* Cr$_{2}$Te$_{3}$ (#148): PBE density of states within about 0.4 eV of the Fermi energy 0.347 states/eV per atom, electron spin polarization in an energy window around E$_{F}$ 75.88 %, maximum local spin moment 3.175 Bohr magnetons [measured: Cr2Te3 (P-31c): ordered moment = 2.78 μB (for Cr, the largest of three Cr sites, by neutron scattering, on a single crystal)]
* AuSn$_{2}$ (#61), (100) face, d$_{slab}$ = 6.9 Å: PBEsol electron work function 4.17 eV